Crystal	Space group	System	Method	Volume [Å^3/atom]	experimental value
MgZnSnSiO₆	R3, #146	(1,1) superlattice	MACE-MPA-0 (machine-learned potential)	10.1	-
CuPt-type In₀.₅Al₀.₅P	-	-	MACE-MPA-0 (machine-learned potential)	23.6	-
ordered CaTe₀.₅Se₀.₅	P4/mmm, #123	(1,1) superlattice	PET-MAD-S 1.6 (machine-learned potential)	29.4	-
Al2B2N2AsP	P3m1	1 + 1 superlattice	MACE-MPA-0 (machine-learned potential)	12.2	-
TiPtSi	F-43m, #216	-	PET-OMAD-S+D3(BJ) (machine-learned potential)	16.1	-
SnGeSTe	P4mm, #99	-	PET-OMat-S (machine-learned potential)	28.1	-
Sn₂Ge₂Se₂TeS	Pm, #6	(2,2) superlattice	rVV10	27.7	-
MnFeCo2Pt2Ni2	Pmmm	2 + 2 superlattice	PET-OMat-S (machine-learned potential)	12.5	-
WAl₅	P6₃22, #182	-	PET-MAD-S 1.6 (machine-learned potential)	15.1	-
Sn₄S₄SeTe₃	Cm, #8	-	SevenNet-0 (machine-learned potential)	28.4	-
Rh (metallic rhodium)	Fm-3m, #225	-	AM05	13.5	volume 13.75 Å³/atom (diffraction)
Mg₄ZnCdAs₄	P-4m2, #115	(1,1) superlattice	PET-OMat-S (machine-learned potential)	21.1	-
BaSrZrSnO₆	Pmm2, #25	(2,2) superlattice	DFT-PBE	14.6	-
CoNiSi2Ge2	P4mm	1 + 1 superlattice	PET-OMat-S (machine-learned potential)	14.1	-
PdNiTe₂Se₂	P2, #3	(2,2) superlattice	DFT-PBEsol	20.8	-
cubic gallium(III) antimonide	-	-	DFT-PBEsol	29.1	-
HfGeZr2O8	P1	2 + 2 superlattice	DFT-PBE	11.5	-
ordered In₀.₅Al₀.₅N	Cm, #8	-	PET-OMat-S (machine-learned potential)	13.1	-
WMoS2Te2	P3m1	-	PBE+rVV10L	21.3	-
Sn₂SiGeC₄	P3m1, #156	(3,3) superlattice	DFT-PBE	13.8	-
ordered Si₀.₅Ge₀.₅C₃	P-4m2, #115	(2,2) superlattice	PBEsol+D3	8.2	-
PbP	P-3m1, #164	-	DFT-PBE	30.3	-
CuIr	P4/mmm, #123	(1,1) superlattice	DFT-PBE	13.4	-
HfTiSiGe	Pm	-	PET-OMAD-S (machine-learned potential)	16.2	-
Co₂PdPtNi₂	P3m1, #156	(2,2) superlattice	PET-OMat-S (machine-learned potential)	12.7	-
2H-WSSe	P6₃mc, #186	-	PBE+D3(BJ)	18.6	-
CdMgZn₂Se₂S₂	Cmm2, #35	(1,1) superlattice	PET-MAD-S 1.6 (machine-learned potential)	23.3	-
Ni₆GaGe	P4/mmm, #123	(2,2) superlattice	CHGNet 0.3.0 (machine-learned potential)	11.4	-
CdHgZn2Se2Te2	Pc	2 + 2 superlattice	DFT-PBEsol	28.1	-
Pb₂Cd₂Se₂TeS	Pm, #6	(1,1) superlattice	DFT-PBEsol	26.9	-
cubic perovskite silver tantalate	-	-	DFT-PBE	12.7	AgTaO3 (R3c): volume 12.10 Å³/atom (diffraction)
Hf₄H₇O	P-43m, #215	-	DFT-PBE	9.2	-